Calculations on ordered Sn0.5Ge0.25Si0.25 [P-4m2, No. 115] with PBE+D3 yield a lowest optical phonon at the zone centre (negative if imaginary) of 56.59 cm⁻¹. Calculations on nitratine (NaNO3) with GGA-PBEsol yield a lowest optical phonon at the zone centre (negative if imaginary) of 67.99 cm⁻¹, a mean electronic relative permittivity of 2.281, a long-wavelength refractive index (mean over directions) of 1.510 and a birefringence (extraordinary less ordinary index) of -0.231. Experimentally, it has a refractive index of 1.5 (nitratine, at 589 nm, mean refractive index) and a size of the birefringence of 0.251 (soda-niter, single crystal, at 589 nm). Calculations on a sheet of ZrNBr (biaxial strain ε∥ = -1%) with LDA yield a lowest optical phonon at the zone centre (negative if imaginary) of 39.45 cm⁻¹. Calculations on Sb2AlAs3 [P3m1] with LDA yield a lowest optical phonon at the zone centre (negative if imaginary) of -27.62 cm⁻¹. Calculations on Sb2Te3 [R-3m] with PBE+D3 yield a lowest optical phonon at the zone centre (negative if imaginary) of 54.33 cm⁻¹. Calculations on CdZnSeTe [P3m1] (-1% biaxial strain in the (0001) plane) with GGA-PBEsol yield a lowest optical phonon at the zone centre (negative if imaginary) of 33.58 cm⁻¹. With PBE+D3(BJ), we obtain for In3PSb2 [I-4m2, No. 119] ((001) biaxial strain, ε = +0.5%) a lowest optical phonon at the zone centre (negative if imaginary) of 34.03 cm⁻¹. Calculations on WS2 [P63/mmc] (+1% uniaxial strain along [11-20]) with PBE+D3(BJ) yield a lowest optical phonon at the zone centre (negative if imaginary) of 28.68 cm⁻¹, a mean electronic relative permittivity of 11.67 and a long-wavelength refractive index (mean over directions) of 3.417. When unstrained WS2 (3R, R3m) is measured, the electronic permittivity is 6.8 (along c, 77 K, derived from reflectance at 0.83 um, liquid-nitrogen temperature). When unstrained WS2 (P63/mmc) is measured, the refractive index is 3.75 (at 1550 nm, in the basal plane, spectroscopic ellipsometry).